Simulation summary

trigonal Zr2VC3 in P-3m1 / GGA-PBEsol / average volume per atom: 11.3 Å³ per atom
Ti4CuAg in Cmmm / r2SCAN+rVV10 / average volume per atom: 16.0 Å³ per atom
orthorhombic BaCaMgTe3 in Cmcm, -3% biaxial strain in the (100) plane / vdW-DF3-opt2 / average volume per atom: 32.4 Å³ per atom
hexagonal WN2 in P-6m2, +1.2% biaxial strain in the (10-10) plane / r2SCAN+SOC / average volume per atom: 9.7 Å³ per atom [expt.: unstrained WN2 (R-3m): volume = 13.18 Å³/atom (diffraction)]
tetragonal Sr3CaHg2Ge2 in P-4m2 / LDA / average volume per atom: 26.4 Å³ per atom
rhombohedral ZnAl4Sb4S in R3m / HSE / average volume per atom: 27.7 Å³ per atom
Be4Se3O in P-43m, +1% uniaxial strain along [110] / GFN1-xTB (tight binding) / average volume per atom: 14.8 Å³ per atom
trigonal Ta2Nb2CN in P3m1 / GGA-PBEsol / average volume per atom: 13.5 Å³ per atom